First-principles data

In the lab, AlAsO4 (P3121) shows a volume of 13.66 Å³/atom (diffraction). With PET-MAD-S 1.6 (machine-learned potential), we obtain for AlAsO4 (F-43m) a volume of 19.8 Å³/atom.
Calculations on PtCu$_2$ (#63) with DFT (r2SCAN) yield a volume of 12.9 Å³/atom.
Calculations on In$_3$NAs$_2$ (#156) (under biaxial strain of -1% in the (10$\bar{1}$0) plane) with PET-MAD-S 1.6 (machine-learned potential) yield a volume of 23.5 Å³/atom.
Calculations on Li2CuBi (Cmcm) with hybrid DFT (HSE06) yield a volume of 20.0 Å³/atom.
Experiment gives GeS2 (I-42d) a volume of 22.88 Å³/atom (diffraction). Calculations on GeS2 (P42/mnm) with DFT (PBEsol) yield a volume of 19.5 Å³/atom.
With hybrid DFT (HSE06), we obtain for In$_2$NP (#156) (under biaxial strain of +1.5% in the (0001) plane) a volume of 20.6 Å³/atom.
When V2Ni3O8 (Cmce) is measured, the volume is 10.70 Å³/atom (299 K, diffraction). With DFT (r2SCAN), we obtain for V$_2$Ni$_3$O$_8$ (#64) a volume of 10.5 Å³/atom.
Calculations on Al2B3N5 (Imm2) (+1% biaxial strain in the (001) plane) with TM yield a volume of 7.6 Å³/atom.
Calculations on AlAu$_2$Mg (#123) with rMS-RPBEl yield a volume of 16.7 Å³/atom.
With hybrid DFT (HSE06), we obtain for Ag$_3$Al$_3$Ti$_2$ (#6) (remark: doubtful: the cells may differ in a second way, such as a distortion that only some of them made, so their differences needn't come from the stated change) a volume of 16.6 Å³/atom.
With r²SCAN+SOC, we obtain for Sn$_5$Ni$_4$Ge$_3$ (#215) ([001] axis strained uniaxially by +1.6%) a volume of 18.4 Å³/atom.
With rev-vdW-DF2, we obtain for Rh$_2$HfSc (#225) a volume of 16.8 Å³/atom.